Simulation summary

Within PBEsol, Ni₂CuMg₃ (P3̄m1) is found to have an atomic volume of 14 Å3/atom.
Within HSE06, AuAg₂Sn (P4/mmm) is found to have an atomic volume of 19 Å3/atom.
MgZr3C (Pm-3m) was studied in LDA, where its atomic volume equals 19 Å3/atom.
Within r²SCAN, Sr2AgCuS4 (C2/m) is found to have an atomic volume of 24 Å3/atom.
In the lab, CdAl2S4 (I-4) shows a volume of 22.82 Å³/atom (diffraction). Within r²SCAN, CdAl₂S₄ (I4/m) is found to have an atomic volume of 23 Å3/atom.
Within r²SCAN, In₃GaAs₄ (R3m) is found to have an atomic volume of 27 Å3/atom.
Within PBEsol, NaLiAl₂Te₄ (I4̄) is found to have an atomic volume of 32 Å3/atom.
Within r²SCAN, Mg₂Zn₃Se₄Te (R3m) (uniaxially strained by -2.4% along [11̄00]) is found to have an atomic volume of 25 Å3/atom.
Li₃Rh₆Si₂Ge (Immm) was studied in r²SCAN, where its atomic volume equals 12 Å3/atom.
Within r²SCAN, NaInRuH₆ (P312) is found to have an atomic volume of 11 Å3/atom.
Within r²SCAN, NbNi₄Ga (C2/m) (+2% (010) biaxial strain) is found to have an atomic volume of 12 Å3/atom.
Within HSE12, K3ScCl6 (R-3) (+2.4% uniaxial strain along [0001]) is found to have an atomic volume of 31 Å3/atom.
Ta₂PtPd (Amm2) was studied in PBEsol, where its atomic volume equals 16 Å3/atom.
CaYAgGa (F-43m) was studied in PBEsol, where its atomic volume equals 23 Å3/atom.
Pd₈Si₃Ge (I4mm) was studied in PET-OMat-S (machine-learned potential), where its atomic volume equals 15 Å3/atom.
Within PET-MAD-S 1.6 (machine-learned potential), Si4GeSn3 (Cmm2) is found to have an atomic volume of 26 Å3/atom.
W₂N (P6₃/mmc) was studied in WC, where its atomic volume equals 12 Å3/atom.
Within r2SCAN+SOC, MoZrTa₂Si₂ (Fmm2) is found to have an atomic volume of 16 Å3/atom.
Within HSE06, RuGa₂ (Fddd) is found to have an atomic volume of 14 Å3/atom.
Within HSEsol, MoCoRh₅In (Pmmm) (remark: doubtful) is found to have an atomic volume of 14 Å3/atom.
As measured, unstrained TaN (P-6m2) has a volume of 10.78 Å³/atom (diffraction). Within PBEsol, WC-type TaN (-1.5% (101̄0) biaxial strain) is found to have an atomic volume of 10 Å3/atom.
Within PET-MAD-S 1.6 (machine-learned potential), Ga2BN2P (Imm2) (-1% uniaxial strain along [001]) is found to have an atomic volume of 12 Å3/atom.
BeZn3Se4 (R3m) was studied in r²SCAN, where its atomic volume equals 21 Å3/atom.
MgCd₂ZnTe₄ (R3m) was studied in PBEsol, where its atomic volume equals 32 Å3/atom.